Calculations on TiPd3Be2 (space group #123) with r²SCAN yield a cell volume per atom of 12.5 Å³ per atom.
With r2SCAN+rVV10, we obtain for Sr2Ge2Bi (space group #127) a density of states at the Fermi energy including spin-orbit interaction of 0.24 per eV per atom.
Experimentally, PrPdIn2 (I4mm) has a volume of 22.60 Å³/atom (diffraction). Calculations on PrPdIn2 (space group #107) with r²SCAN yield a cell volume per atom of 23.2 Å³ per atom.
Calculations on CuVO3F (space group P-1) with r²SCAN yield a G-modulus of 54.6 GPa, an elastic modulus (E) of 141 GPa, a Poisson's ratio (μ) of 0.29, a density ρ of 4.61 g/cm³, a hydrostatic bulk modulus of 93.7 GPa and a universal elastic anisotropy (A_U) of 2.3.
Calculations on Cs2KRuCl6 (space group #225) with r2SCAN+rVV10 yield a N_V (300 K) of 3.4e+20 cm⁻³, a spacing between the uppermost valence band and the next one of like spin of 0.03 eV and an energy distance to the opposite-spin VBM of 0.36 eV.
With r2SCAN+rVV10, we obtain for LaCrTe3 (space group #62) a magnetic moment of 0.00 μB per atom.
With r²SCAN, we obtain for LuZn12 (space group #139) a cell volume per atom of 14.9 Å³ per atom.
With r2SCAN+rVV10, we obtain for C10H8Br2N2Zn (space group C2/c) an electron band mass of 16.00 m0.
With r²SCAN, we obtain for Zr2NbSn (space group #123) a minimum zirconium–niobium bond distance d_min of 3.00 angstrom and a minimum zirconium–tin bond distance d_min of 3.06 angstrom.
With r²SCAN, we obtain for ScHf4Ti (space group #5) a magnitude of the Ti quadrupole coupling constant of 15.3 MHz and a highest-frequency Ti NQR line of 3.20 MHz.
With r2SCAN+rVV10, we obtain for RbCeSiS4 (space group P21) a m_e* (DOS) of 14 m0, an effective density of states for electrons at T = 300 K of 1.4e+21 cm⁻³, a separation between the lowest conduction band and the next one of the same spin of 0.00 eV, a separation between the spin-up and spin-down conduction band minima of 0.75 eV, a m_h* (DOS) of 16 m0 and a N_V (300 K) of 1.6e+21 cm⁻³.
With r²SCAN, we obtain for VMnCAs (space group #164) a bulk modulus K of 154 GPa.